Simulation summary

* TiSnBa2O6 (No. 38), ε_[010] = +3%, uniaxial: rigid-ion Morse (force field) (remark: doubtful) E_strained − E_unstrained 8.431 meV/atom, uniaxial stress σ (positive in tension) 6.571 GPa
* IrZr2 (No. 140): TPSS mean density of states in a window of roughly ±0.2 eV centred on EF 1.067 states/eV per atom
* ordered Sn0.25Ge0.75Se (No. 8): PBEsol E_f -0.30 eV atom⁻¹
* Zn2SrSb2 (No. 164), ε_[11-20] = +1.5%, uniaxial: RPBE cell volume per atom 29.6 Å³/atom [experiment: unstrained Zn2SrSb2 (P-3m1): volume 27.06 Å³/atom (diffraction)]
* ZnCaCl4, freestanding sheet, biaxially strained in plane by +1.5%: PBE mean NN distance 2.555 Å, separation of the outermost nuclei along the surface normal 2.772 Å, distance from chlorine to the closest atom in its first coordination shell 2.479 Å, distance from Cl to its farthest first-shell neighbor 2.766 Å
* HfC (hafnium(IV) carbide) (No. 225), with the lattice vectors of TiC: PBEsol mean density of states in a window of roughly ±0.2 eV centred on EF 0.122 states/eV per atom
* InGa5P5As (P3m1), +2% uniaxial strain along [0001]: revPBE cell volume per atom 23.3 Å³/atom
* ordered Ni2Si0.25Ge0.75 (No. 187), P = 4 GPa: r2SCAN mean density of states in a window of roughly ±0.4 eV centred on EF 0.500 states/eV per atom
* YScN2 (No. 156): PBEsol theoretical band-gap energy 1.18 eV
* YScGaN3 (Imm2): PBE E_f -1.16 eV atom⁻¹
* Ga3In2As2Sb3 (No. 8): PET-OMat-S (machine-learned potential) Debye temperature from elastic wave velocities 233.8 K
* TiZrSr2O6 (No. 99): PBE+U theoretical band-gap energy 2.24 eV
* ordered Sn0.5Si0.5O2 (No. 164): PBE conduction-band effective mass 0.43 m₀
* Ga6P4SbAs (No. 6), (001)-plane biaxial strain: -2.4%: PBEsol a 6.677 Å, b-axis length 3.854 Å, c lattice constant 9.778 Å, ρ 4.877 g/cm3, mean NN distance 2.354 Å, distance from antimony to the closest atom in its first coordination shell 2.517 Å
* ZrHf2Si3N8 (No. 1): optB88-vdW conduction-band effective mass 1.08 m₀
* Co21Cr2B6 (No. 225): PBE E_f -0.17 eV atom⁻¹